As measured, Hf (P63/mmc) has a C13 of 66.1 GPa (single crystal, 300 K), a C33 of 196.9 GPa (α, hcp, single crystal, 298 K, adiabatic), a C44 of 55.7 GPa (hcp, 298 K), a Poisson's ratio of 0.281 (single crystal, Hill average of measured single-crystal constants), a longitudinal speed of sound of 3671 m/s (hcp, 293 K) and a transverse speed of sound of 2000 m/s (hcp). Within PBEsol, α-Hf is found to have a C13 of 73.97 GPa, a C33 of 208.6 GPa, a C44 of 51.93 GPa, a Hill-averaged Poisson ratio of 0.290, an isotropic aggregate VP of 3.716 km s⁻¹ and a polycrystalline transverse sound velocity of 2.020 km s⁻¹.

Within r²SCAN, HfZrCAs (P4/mmm) is found to have a C13 of 57.86 GPa, a C33 of 384.4 GPa, a C44 of 81.56 GPa, a Hill-averaged Poisson ratio of 0.230, an isotropic aggregate VP of 5.910 km s⁻¹ and a polycrystalline transverse sound velocity of 3.499 km s⁻¹.

Within PBEsol, YGaN2 (P3m1) (-3% isotropic strain within the (0001) plane) is found to have a C13 of 111.5 GPa, a C33 of 237.1 GPa, a C44 of 10.24 GPa, an E_strained − E_unstrained of 14.71 meV per atom, a direction-averaged in-plane stress σip (positive for tension) of -5.451 GPa and a Hill-averaged Poisson ratio of 0.407.

SnSi5 (I-4m2) was studied in PBE, where its C13 equals 49.76 GPa, its C33 equals 128.0 GPa, its C44 equals 60.38 GPa, its Hill-averaged Poisson ratio equals 0.227, its empirically predicted hardness HV equals 7.644 GPa and its isotropic aggregate VP equals 6.741 km s⁻¹.

When MgCO3 (R-3c) is measured, the C13 is 61 GPa (Brillouin scattering), the C33 is 156 GPa (ultrasonic), the C44 is 54.8 GPa (magnesite), the Poisson's ratio is 0.247 (magnesite), the longitudinal speed of sound is 8.241 km/s (calcite type, 298 K, Hill average of single-crystal stiffnesses, ultrasonic pulse) and the transverse speed of sound is 4.751 km/s (calcite type, 298 K, Hill average from measured single-crystal stiffnesses, ultrasonic pulse). magnesite (MgCO3) (R-3c) was studied in PBEsol, where its C13 equals 60.97 GPa, its C33 equals 150.3 GPa, its C44 equals 56.17 GPa, its Hill-averaged Poisson ratio equals 0.253, its isotropic aggregate VP equals 8.214 km s⁻¹ and its polycrystalline transverse sound velocity equals 4.724 km s⁻¹.

Within PBEsol, ordered Ta0.5Nb0.5C (P-3m1) is found to have a C13 of 187.4 GPa, a C33 of 663.8 GPa, a C44 of 141.6 GPa, a Hill-averaged Poisson ratio of 0.262, an isotropic aggregate VP of 7.053 km s⁻¹ and a polycrystalline transverse sound velocity of 4.004 km s⁻¹.

CdBeSSe (P3m1) was studied in PBEsol, where its C13 equals 43.02 GPa, its C33 equals 155.1 GPa, its C44 equals 22.68 GPa, its Hill-averaged Poisson ratio equals 0.319, its isotropic aggregate VP equals 4.665 km s⁻¹ and its polycrystalline transverse sound velocity equals 2.407 km s⁻¹.

Experimentally, In (A6 (tetragonal), I4/mmm) at ambient pressure has a transverse speed of sound of 710 m/s. Experimentally, In (I4/mmm) at ambient pressure has a C13 of 40.5 GPa (single crystal, 293 K), a Poisson's ratio of 0.45 (298 K) and a longitudinal speed of sound of 2.56 km/s (polycrystal, 293 K). Experimentally, In (tetragonal, I4/mmm) at ambient pressure has a C33 of 44.9 GPa (single crystal) and a C44 of 6.51 GPa (single crystal, 300 K, adiabatic). Within PBEsol, In (I4/mmm) (at 4 GPa) is found to have a C13 of 61.43 GPa, a C33 of 69.75 GPa, a C44 of 19.08 GPa, a Hill-averaged Poisson ratio of 0.444, an isotropic aggregate VP of 3.031 km s⁻¹ and a polycrystalline transverse sound velocity of 0.960 km s⁻¹.

wurtzite BeTe (P63mc) was studied in PBEsol, where its C13 equals 23.57 GPa, its C33 equals 139.5 GPa, its C44 equals 33.60 GPa, its Hill-averaged Poisson ratio equals 0.225, its isotropic aggregate VP equals 4.729 km s⁻¹ and its polycrystalline transverse sound velocity equals 2.818 km s⁻¹.

PdSiGe (I-4m2) was studied in PBEsol, where its C13 equals 90.10 GPa, its C33 equals 136.7 GPa, its C44 equals 5.45 GPa, its direction-averaged ωp equals 7.096 eV, its unscreened plasma energy in the basal plane equals 7.066 eV and its c-axis unscreened plasma energy equals 7.156 eV.

Within PBEsol, alpha-TiAu is found to have a C13 of 133.3 GPa, a C33 of 229.5 GPa, a C44 of 100.8 GPa, a Hill-averaged Poisson ratio of 0.308, an isotropic aggregate VP of 4.561 km s⁻¹ and a polycrystalline transverse sound velocity of 2.404 km s⁻¹.

Within PBEsol, NaTiS2 (R-3m) is found to have a C13 of 40.24 GPa, a C33 of 111.8 GPa, a C44 of 40.99 GPa, a Hill-averaged Poisson ratio of 0.242, an isotropic aggregate VP of 6.219 km s⁻¹ and a polycrystalline transverse sound velocity of 3.628 km s⁻¹.